barium magnesium molybdenum oxide (Ba2MgMoO6) [Fm-3m, cubic] by HSE => calculated energy band gap 3.46 eV; vs lab value: band gap 2.7 eV (powder, diffuse reflectance)
Sr3P6O6N8 [P-3, trigonal] by r²SCAN => shear modulus G 57 GPa, tensile modulus 143 GPa
C4O2S4 [P21/c, monoclinic] by r2SCAN+rVV10 => E_form -0.15 eV/atom
Cu3PSe4 [I-42m] by r²SCAN => bulk modulus B0 72 GPa
Ni-Ir compound Ni4Ir [I4/mmm, tetragonal] by r²SCAN => volume 11.5 Å^3/atom
D88 Ti5Si3 by r²SCAN => E_form -0.80 eV/atom; vs lab value: formation enthalpy -580 kJ/mol (298 K)
magnesium gallium selenide (Mg2Ga2Se5) [P-3m1, trigonal] by r2SCAN+rVV10 => E_form -1.04 eV/atom
Bi2ClF5 [Immm, orthorhombic] by an optimally tuned hybrid (PBE-based, with a spin-orbit correction) => calculated direct–fundamental bandgap difference (optimally tuned hybrid functional) 0.04 eV
manganese vanadium germanide (Mn2VGe) [Fm-3m, cubic] by PBEsol+DMFT at 600 K with a fixed double counting => spectral weight on magnetic ions normalised to the total at the poorer edge of the DMFT energy gap, assigned 0 if there is no gap or a broad band sets it 0.00 %
CrNbO4 [I41md] by r2SCAN+U => bulk modulus B0 223 GPa; vs lab value: CrNbO4 (alloy, P42/mnm): bulk modulus 180 GPa
Hf6RuSb2 [P-62m], (10-10) surface by r²SCAN => E_surf 1.57 J m-2
titanium molybdenum carbide (Ti4MoC4) [I4/m, tetragonal] by r²SCAN => calculated energy band gap 0.00 eV